Crystal, Space group, System, Method, Remark, Result, experimental value
Na3Ag3Sb2, R-3m, "ε_[0001] = +2%, uniaxial", hybrid DFT (HSE06), -, unit-cell parameter a 5.751 Å; lattice parameter c 22.46 Å; calculated density 4.925 g/cm^3; mean nearest-neighbour (NN) spacing 2.994 Å; shortest center-to-vertex distance in the Sb coordination polyhedron 2.744 Å; maximum distance from Sb to its first-shell neighbors 2.744 Å, -
ordered NiGe0.5Si0.5, Pmn21, -, DFT (r2SCAN), -, unit-cell parameter a 3.392 Å; unit-cell parameter b 5.229 Å; lattice parameter c 5.677 Å; calculated density 7.193 g/cm^3; mean nearest-neighbour (NN) spacing 2.294 Å, -
ordered Mg0.125Cd0.875S0.125Se0.875, P3m1, "(0001) biaxial strain, ε = -0.5%", hybrid DFT (HSE06), -, unit-cell parameter a 4.289 Å; lattice parameter c 28.19 Å; calculated density 5.163 g/cm^3; mean nearest-neighbour (NN) spacing 2.617 Å; shortest center-to-vertex distance in the Se coordination polyhedron 2.583 Å; maximum distance from Se to its first-shell neighbors 2.666 Å, -
LaAuGa6, P4/mmm, -, DFT (r2SCAN), -, unit-cell parameter a 4.519 Å; lattice parameter c 7.710 Å; calculated density 7.955 g/cm^3; mean nearest-neighbour (NN) spacing 2.655 Å; shortest center-to-vertex distance in the Au coordination polyhedron 2.639 Å; maximum distance from Au to its first-shell neighbors 2.639 Å, -
BaMgPd2Zn2, P-3m1, -, DFT (r2SCAN), -, unit-cell parameter a 4.431 Å; lattice parameter c 7.587 Å; calculated density 6.502 g/cm^3; mean nearest-neighbour (NN) spacing 2.777 Å; shortest center-to-vertex distance in the Pd coordination polyhedron 2.558 Å; maximum distance from Pd to its first-shell neighbors 2.868 Å, -
YScIn2N4, P4/mmm, +1.2% biaxial strain in the (001) plane, DFT (r2SCAN), -, unit-cell parameter a 4.740 Å; lattice parameter c 4.669 Å; calculated density 6.641 g/cm^3; mean nearest-neighbour (NN) spacing 2.334 Å; shortest center-to-vertex distance in the Y coordination polyhedron 2.334 Å; maximum distance from Y to its first-shell neighbors 2.370 Å, -
NbW4Mo, Amm2, -, DFT (r2SCAN), -, unit-cell parameter a 4.521 Å; unit-cell parameter b 3.180 Å; lattice parameter c 13.47 Å; calculated density 15.84 g/cm^3; mean nearest-neighbour (NN) spacing 2.733 Å; mean Nb–neighbor distance (8 nearest neighbors) 2.771 Å, -
Ba2HfS2Se2, I4/mmm, -, DFT (r2SCAN), -, unit-cell parameter a 4.952 Å; lattice parameter c 16.43 Å; calculated density 5.563 g/cm^3; mean nearest-neighbour (NN) spacing 2.756 Å, -
C-type Lu2Si2O7, -, "(100) biaxial strain, ε = -1.5%", DFT (r2SCAN), -, unit-cell parameter a 6.823 Å; unit-cell parameter b 8.698 Å; lattice parameter c 4.656 Å; calculated density 6.350 g/cm^3; mean nearest-neighbour (NN) spacing 1.725 Å; shortest center-to-vertex distance in the Si coordination polyhedron 1.616 Å, "Lu2Si2O7 (C2/m): a = 6.762, b = 8.835, c = 4.711 Å (293 K, X-ray diffraction, on the paper's own axes); unstrained Lu2Si2O7 (type C (monoclinic), C2/m): density = 6.02 g/cm³ (powder, 293 K, pycnometer)"
LiFePb2O6, R3, -, DFT (r2SCAN), -, unit-cell parameter a 5.358 Å; lattice parameter c 13.81 Å; calculated density 8.319 g/cm^3; mean nearest-neighbour (NN) spacing 1.952 Å, -
Al3NAs2, I-4m2, +1.5% uniaxial strain along [110], DFT (r2SCAN), -, unit-cell parameter a 3.750 Å; lattice parameter c 15.19 Å; calculated density 3.806 g/cm^3; mean nearest-neighbour (NN) spacing 2.219 Å; shortest center-to-vertex distance in the Al coordination polyhedron 2.045 Å; maximum distance from Al to its first-shell neighbors 2.393 Å, -
V2MoSi, P42/mmc, -, DFT (r2SCAN), -, unit-cell parameter a 4.709 Å; lattice parameter c 4.840 Å; calculated density 6.990 g/cm^3; mean nearest-neighbour (NN) spacing 2.434 Å, -
RbLiSnCl6, P312, -, DFT (r2SCAN), -, unit-cell parameter a 6.528 Å; lattice parameter c 7.352 Å; calculated density 2.594 g/cm^3; mean nearest-neighbour (NN) spacing 2.560 Å; shortest center-to-vertex distance in the Sn coordination polyhedron 2.454 Å; maximum distance from Sn to its first-shell neighbors 2.454 Å, -
Cu2CdSnSTe3, Cm, at 1 GPa, DFT (r2SCAN), -, unit-cell parameter a 8.540 Å; unit-cell parameter b 8.563 Å; lattice parameter c 7.297 Å; calculated density 5.886 g/cm^3; mean nearest-neighbour (NN) spacing 2.455 Å; shortest center-to-vertex distance in the Cu coordination polyhedron 2.275 Å, -
Na3AuO, Pm-3m, -, DFT (r2SCAN), -, unit-cell parameter a 4.534 Å; calculated density 5.022 g/cm^3; mean nearest-neighbour (NN) spacing 2.455 Å; shortest center-to-vertex distance in the O coordination polyhedron 2.267 Å; maximum distance from O to its first-shell neighbors 2.267 Å, -
Hg2ZnSeTe2, Imm2, at 4.5 GPa, DFT (r2SCAN), -, unit-cell parameter a 4.302 Å; unit-cell parameter b 4.338 Å; lattice parameter c 18.38 Å; calculated density 7.756 g/cm^3; mean nearest-neighbour (NN) spacing 2.604 Å; shortest center-to-vertex distance in the Se coordination polyhedron 2.459 Å, -
SrMnGe, P4/nmm, -, DFT-PBEsol, "doubtful: the run may have ended in a false, metastable or unconverged electronic or spin state", unit-cell parameter a 3.973 Å; lattice parameter c 9.018 Å; mean nearest-neighbour (NN) spacing 2.662 Å, "a = 4.398, c = 7.518 Å (diffraction)"
TiSiC2, R3m, "ε_[0001] = -0.5%, uniaxial", DFT (r2SCAN), -, unit-cell parameter a 3.187 Å; lattice parameter c 15.95 Å; calculated density 3.550 g/cm^3; mean nearest-neighbour (NN) spacing 1.927 Å; shortest center-to-vertex distance in the C coordination polyhedron 1.892 Å; maximum distance from C to its first-shell neighbors 2.075 Å, -
Sn3Ge8Si, P3m1, -, DFT (r2SCAN), -, unit-cell parameter a 4.146 Å; lattice parameter c 20.57 Å; calculated density 5.235 g/cm^3; mean nearest-neighbour (NN) spacing 2.499 Å; shortest center-to-vertex distance in the Sn coordination polyhedron 2.588 Å; maximum distance from Sn to its first-shell neighbors 2.662 Å, -
Sr2OI2, Ibam, +2% biaxial strain in the (100) plane, DFT (r2SCAN), -, unit-cell parameter a 7.318 Å; unit-cell parameter b 13.35 Å; lattice parameter c 6.640 Å; calculated density 4.556 g/cm^3; mean nearest-neighbour (NN) spacing 2.819 Å; shortest center-to-vertex distance in the O coordination polyhedron 2.390 Å, "Sr2OI2 (Ibam): a = 7.452, b = 12.983, c = 6.492 Å (re-indexing of a published X-ray powder pattern, on the paper's own axes)"
ordered Ta0.5Nb0.5C, Pmmn, -, DFT (r2SCAN), -, unit-cell parameter a 3.160 Å; unit-cell parameter b 4.473 Å; lattice parameter c 6.330 Å; calculated density 11.05 g/cm^3; mean nearest-neighbour (NN) spacing 2.222 Å, -
Ag3AuSe2, R32, "ε_[11-20] = -1%, uniaxial", DFT (r2SCAN), -, unit-cell parameter a 7.399 Å; lattice parameter c 8.523 Å; calculated density 8.439 g/cm^3; mean nearest-neighbour (NN) spacing 2.640 Å; shortest center-to-vertex distance in the Au coordination polyhedron 2.477 Å; maximum distance from Au to its first-shell neighbors 2.477 Å, "unstrained Ag3AuSe2 (fischesserite, I4132): density = 9.1 g/cm³ (X-ray density)"
NaYSeTe, I212121, "(001) biaxial strain, ε = +1.6%", DFT (r2SCAN), -, unit-cell parameter a 7.623 Å; unit-cell parameter b 7.680 Å; lattice parameter c 9.242 Å; calculated density 3.909 g/cm^3; mean nearest-neighbour (NN) spacing 2.846 Å; shortest center-to-vertex distance in the Te coordination polyhedron 2.982 Å, -
MgTi5, P-6m2, at 10 gigapascals, DFT (r2SCAN), -, unit-cell parameter a 2.869 Å; lattice parameter c 13.89 Å; calculated density 4.421 g/cm^3; mean nearest-neighbour (NN) spacing 2.777 Å; shortest center-to-vertex distance in the Mg coordination polyhedron 2.869 Å; maximum distance from Mg to its first-shell neighbors 2.984 Å, -